* K4ZnSb2 (R-3m), (11-20) surface, 5.9 Å film: PBEsol calculated energy band gap 0.81 eV
* AuPS₂ (Pm): HSE06+D3 calculated energy band gap 1.55 eV
* LaCuIn2 (Cmcm): HISS calculated energy band gap 0.00 eV
* HfSeTe (F-43m): HISS calculated energy band gap 0.55 eV
* Bi₂STeI₂ (Pm), 2D slab, layer count 2: HSE06+D3 calculated energy band gap 1.62 eV
* Tl₂ZrBr₆ (R-3): TASK calculated energy band gap 3.52 eV
* YTi₂Ga₂ (I4/mmm), (100) slab, thickness t = 8.0 Å: PBEsol+DMFT calculated energy band gap 0.00 eV
* Ag8Al (I4/mmm), (001) surface, 4.1 Å film: HISS calculated energy band gap 0.00 eV
* NbNi₂Sn, film, in (110) orientation,, approximately 11 Å thick: BEEF-vdW calculated energy band gap 0.00 eV
* CsAgSe4 (P212121), (001) surface, 13.9 Å film: MVS calculated energy band gap 1.62 eV; vs measured: bulk CsAgSe4 (P212121): band gap = 1.63 eV (optical diffuse reflectance)
* Mo₂CuAl₃ (P6₃/mmc): optB88-vdW calculated energy band gap 0.00 eV
* Sr₂Au₃Ag (Cm), (010) slab, thickness t = 9.4 Å: r2SCAN calculated energy band gap 0.00 eV
* La₄CoBi₂ (I4/mmm), (100) slab, thickness t = 12.4 Å: HSE06 calculated energy band gap 0.00 eV
* Ba₃LaS₄ (P2/c): r2SCAN calculated energy band gap 0.00 eV
* Ag₂HgGeSe₄ (I-42m), (100) slab, thickness t = 11.8 Å: HISS+SOC calculated energy band gap 1.75 eV
* Mg₃HfAu₄ (P4/mmm), (110) slab, thickness t = 9.1 Å: HSE06 calculated energy band gap 0.00 eV
* V₂Ir₃Al (P4/mmm), (110) slab, thickness t = 7.9 Å: HSEsol+SOC calculated energy band gap 0.00 eV
* LaScNiP₂ (P6₃mc), (10-10) slab, thickness t = 6.9 Å: HSE06 calculated energy band gap 0.00 eV
* ordered In₀.₃₇₅Ga₀.₆₂₅P₀.₅As₀.₅ (Cm): HSE06 calculated energy band gap 1.23 eV
* Fe₂Pd₈Ag, film, in (100) orientation,, ca. 13 Å thick, in the ordered crystal's own setting, outermost Fe sites occupied by Mn: HSE06 calculated energy band gap 0.00 eV
* Au₆AgIn₃ (P2₁/m): MS0 calculated energy band gap 0.00 eV
* ordered Cs₀.₅Rb₀.₅GdSe₂ (P2/m): HSE06 calculated energy band gap 2.40 eV
* La4BBrCl4 (C2/m), (100) surface, 8.6 Å film: sX-LDA calculated energy band gap 0.00 eV
* Cs₂MnCl₆ (Fm-3m), (110) slab, thickness t = 10.7 Å: HSE06 calculated energy band gap 2.16 eV
* HfCrP (P-62m): HSE06 calculated energy band gap 0.00 eV
* TbNi₂Ge₂ (I4/mmm): HSE03 calculated energy band gap 0.00 eV
* NbS2 (R-3m): r2SCAN calculated energy band gap 0.00 eV; vs measured: NbS2 (phase not stated): band gap = 0 eV (a metal, no gap)
* Sc₂ZnAl₂ (P4/mbm), (100) slab, thickness t = 6.5 Å: HSE12s calculated energy band gap 0.00 eV
* W₂IrPt (P4/mmm), (110) slab, thickness t = 5.8 Å: r²SCAN+rVV10+SOC calculated energy band gap 0.00 eV
* BaZn (P63/mmc): HISS calculated energy band gap 0.00 eV
* BaMg₂FeH₈ (P-3m1), (10-10) slab, thickness t = 7.8 Å: HISS calculated energy band gap 4.56 eV
* SrPdP (P-6m2), (11-20) slab, thickness t = 10.2 Å: BLYP calculated energy band gap 0.00 eV